Simulation summary

Compound  Space group  System  Functional  Remark  low-frequency dielectric constant  experiment
Rb2Li2TeSe  Imma  -  r2SCAN meta-GGA  -  8.4  -
Ba2H3Br  P-3m1  -  r2SCAN meta-GGA  -  10.5  -
titanium(IV) oxide(B)  -  uniaxially strained by +1% along [010], zero transverse strain  DFT (PBEsol)  -  34.8  unstrained TiO2 (rutile, P42/mnm): static permittivity = 100 (298 K)
BeZn4S3Se2  R3m  -  r2SCAN meta-GGA  -  8.9  -
Ga4AlP4As  Imm2  +1.6% biaxial strain in the (010) plane  DFT (PBEsol)  doubtful  13.1  -
strontium dioxide (SrO2)  Cmcm  -  r2SCAN meta-GGA  -  6.4  -
In2GaAl2N5  R3m  -  DFT (PBEsol)  doubtful  11.2  -
SrCaZn2Cl8  I-4  -  DFT (PBEsol)  -  9.4  -
CaMg2S3  C2/m  -  DFT (PBEsol)  -  14.1  -
Mg2ZnO3  Immm  -  r²SCAN+D3(BJ)  -  12.6  -
Li4HF3  Pm-3m  shear strain of +2.25% between the [110] and [001] directions  r2SCAN meta-GGA  -  9.2  -
Rb2TlInO4  P2/m  +2% biaxial strain in the (010) plane, other dimensions held  r²SCAN+D3(BJ)-ATM  -  13.1  -
Be2TeSe  Cmmm  -  DFT (PBEsol)  -  8.1  -
defect chalcopyrite CdAl2Se4  I-4  -  DFT (PBEsol)  -  9.3  -
Sr4SeS3  Pm-3m  -  DFT (PBEsol)  -  11.8  -
Bi2In2S5O  P1  -2.25% isotropic strain within the (010) plane  DFT (PBEsol)  -  36.5  -
CaF2  Fm-3m  -  r²SCAN+D3(BJ)-ATM  -  7.1  static permittivity = 6.8 (fluorite)
MgZn5Se6  P3m1  -  r2SCAN meta-GGA  -  9.0  -
Ca2Al3GaTe8  Pm  -  DFT (PBEsol)  doubtful  14.8  -
SrNiTeO6  P312  +3.6% (0001) biaxial strain, out-of-plane dimension fixed  r2SCAN meta-GGA  -  11.3  -
K3RbBr4  Cmmm  fixed K3RbCl4 cell  r²SCAN+D4  -  4.0  -
CdSnO3  P21/m  -  r2SCAN meta-GGA  -  9.4  -
barium bromide iodide (BaIBr)  Pnma  -  r2SCAN meta-GGA  -  9.4  static permittivity = 9.93 (orthorhombic, capacitance measurement)
ScZnGaO4  Imma  -  DFT (PBEsol)  -  14.3  -
CaMgSi2N4  I-4  -  r2SCAN meta-GGA  -  11.6  -
InAlPAs  Cm  -  DFT (PBEsol)  doubtful  13.1  -
LiLa2CuO2Se2  P-4m2  -  DFT (PBEsol)  -  18.5  -
CsRbLa2O4  P-6m2  -  r2SCAN meta-GGA  -  18.8  -
SrCaAuP  F-43m  -  DFT (PBEsol)  doubtful  51.7  -
diyttrium triselenide (Y2Se3)  R-3c  -  r2SCAN meta-GGA  -  15.8  -
A-type Y2O3  P-3m1  -  r²SCAN+D3(BJ)  -  18.1  Y2O3 (Ia-3): static permittivity = 15 (gate dielectric)
MgCd3SeTe3  Pmm2  +1% axial strain in the [010] direction  r2SCAN meta-GGA  -  9.7  -